Computed values

Crystal	Symmetry	Theory	Theoretical band gap E$_g$ [eV]	experiment
C$_3$H$_{11}$N$_{11}$O$_3$	P-1	DFT-HSE06	4.34	-
BeCrCm$_3$S$_7$	P6$_3$	DFT-r2SCAN	1.47	-
Ag$_6$Se$_2$S	P4$_2$/mnm	DFT-HSE06	0.90	-
Cs2H2As2O7	C2/c	DFT-HSE06	5.78	-
AgNaRbF$_6$	C2	DFT-HSE06	2.22	-
SrIn6Sn2	P-3m1	DFT-HSE06	0.00	-
La2AtBr5	Pm	DFT-HSE06	3.89	-
Pd$_3$ZnO$_6$	Cmmm	DFT-HSE06	1.09	-
Sc$_3$O$_2$F$_5$	Pnma	DFT-HSE06	6.80	-
Li6Pb2O7	P-1	DFT-HSE06	2.81	-
Ga$_2$ZnCoLa	P4/mmm	DFT-r2SCAN	0.00	-
Sr2CrNbO6	Fm-3m	DFT-HSE06	3.27	band gap 2.36 eV (diffuse reflectance)